Q: What does DFT (PBEsol) give for Sc3CoAl3Ga2 (space group P-62m)?
A: The volume is 16.7 Å³/atom.

Task: estimate the r2SCAN meta-GGA result for baddeleyite-type TaNO (biaxially strained by -1% in the (001) plane).
Answer: lattice constant a 4.921 Å, lattice constant b 4.985 Å, lattice constant c 5.218 Å, density 11.09 g/cm³, mean distance to the nearest neighbour 2.007 Å and shortest distance from Ta to its first shell of neighbours 1.990 Å
Experimentally, TaNO (baddeleyite (monoclinic), P21/c) has a = 4.967, b = 5.035, c = 5.183 Å (300 K, powder XRD, on the paper's own axes).

Task: estimate the rVV10 result for Sb2Te3 (space group C2/m, monoclinic).
Answer: theoretical band gap 0.00 eV
As measured, Sb2Te3 (R-3m) has a band gap of 0.3 eV (300 K).

Q: What does r2SCAN+rVV10 give for γ′-Ni3Al (space group Pm-3m) (-0.8% biaxial strain in the (001) plane)?
A: The density of states within about 0.2 eV of the Fermi level is 0.546 states/eV per atom, the mean Fermi velocity is 3.196 10⁵ m/s, the spin polarisation near the Fermi level is -62.04 %, the largest spin moment on one atom is 0.348 μB, the energy relative to the unstrained cell is 1.119 meV/atom and the mean in-plane stress, positive in tension is -2.094 GPa.
Experiment gives unstrained Ni3Al (cubic Cu3Au type (L1_2), Pm-3m) an ordered moment of 0.075 μB (for Ni, magnetisation).

Q: What does PET-OMAD-S (machine-learned potential) give for MgLu2TiO6 (space group R-3, rhombohedral) (remark: without LO-TO splitting)?
A: The highest zone-center phonon frequency is 651 cm-1.

Q: What does vdW-DF-cx give for MoZn6 (space group Fm-3m)?
A: The density of states within about 0.2 eV of the Fermi level is 0.720 states/eV per atom.

Q: What does PET-OMAD-S (machine-learned potential) give for K2Tl3InCl6 (space group C2)?
A: The formation energy is -1.27 eV/atom.

Task: estimate the HSE06 hybrid DFT result for baddeleyite-type TiO2 (space group P21/c, monoclinic) (biaxially strained by +1.5% in the (001) plane).
Answer: theoretical smallest direct gap 4.053 eV, energy relative to the unstrained cell 4.540 meV/atom and mean in-plane stress, positive in tension 3.608 GPa
In experiments on unstrained TiO2 (anatase, I41/amd), the smallest direct gap is 3.98 eV (experiment quoted from earlier work).